Simulation summary

* ScAlB4 (P6/mmm), 2 + 2 superlattice: mBEEF atomic volume 9.2 Å3/atom
* cubic cadmium(II) selenide (F$\bar{4}$3m), uniaxial [110] strain of +1.5%: bond-order (force field) atomic volume 27.7 Å3/atom; vs experiment: unstrained CdSe (P63mc): volume = 28.05 Å³/atom (diffraction)
* ScHf$_4$ (I4/m): rev-vdW-DF2 atomic volume 22.0 Å3/atom
* zircon-type lanthanum orthovanadate, uniaxial [001] strain of +3%: PET-OMAD-S+D3(BJ) (machine-learned potential) atomic volume 15.2 Å3/atom; vs experiment: unstrained LaVO4 (P21/c): volume = 13.91 Å³/atom (diffraction)
* TiRhAl$_4$ (Cmmm): SevenNet-l3i5 (machine-learned potential) atomic volume 18.2 Å3/atom
* AsSeCl (P21/m): r2SCAN+D3(BJ) atomic volume 24.6 Å3/atom
* Ti2N2Se (P-3m1): AM05 atomic volume 12.6 Å3/atom
* SnTe (R3m): PET-OMAD-S (machine-learned potential) atomic volume 31.0 Å3/atom; vs experiment: SnTe (Fm-3m): volume = 31.55 Å³/atom (diffraction)
* Na3BiSe4 (I-42m): r2SCAN atomic volume 33.8 Å3/atom
* In$_3$Te$_2$ (C2/m): r2SCAN+SOC atomic volume 31.0 Å3/atom
* Mg$_3$Sc$_4$Hf (P4/mmm): PBEsol atomic volume 22.7 Å3/atom
* NiPdAu2In8 (I4/mmm): MACE-MPA-0 (machine-learned potential) atomic volume 23.0 Å3/atom
* InVO4 (Cmcm): r2SCAN atomic volume 13.6 Å3/atom; vs experiment: volume = 13.53 Å³/atom (diffraction)
* MgCdCuInSe$_4$ (Cm): HSE06 atomic volume 26.3 Å3/atom
* MgO$_2$ (magnesium dioxide) (Pnnm): PET-OMat-S (machine-learned potential) atomic volume 9.9 Å3/atom
* MgV4AlC2 (P-6m2): MACE-MPA-0 (machine-learned potential) atomic volume 12.7 Å3/atom